Calculated properties

- orthorhombic HgCd2Se3 (Imm2, #44): r2SCAN+rVV10 theoretical Eg 0.42 eV
- orthorhombic SrRhGe2 (Cmcm, #63): r2SCAN theoretical Eg 0.00 eV
- MgCd4Se5 (I-4): TASK theoretical Eg 2.54 eV
- triclinic ordered Ga0.5Al1.5O3 (P-1, #2): r2SCAN theoretical Eg 4.65 eV; vs experiment: Ga0.5Al1.5O3 (alloy, R-3c): band gap = 7.88 eV (film, XPS energy-loss onset)
- tetragonal CuGa3P2Se2 (P-4m2, #115): HSE06 theoretical Eg 1.55 eV
- tetragonal Bi3O2S3 (I4/mmm, #139): HSEsol theoretical Eg 0.77 eV
- orthorhombic ZrNbO4F (P2221, #17): HSE06 theoretical Eg 4.81 eV
- monoclinic AsN9 (P21/c, #14): HSE06 theoretical Eg 4.52 eV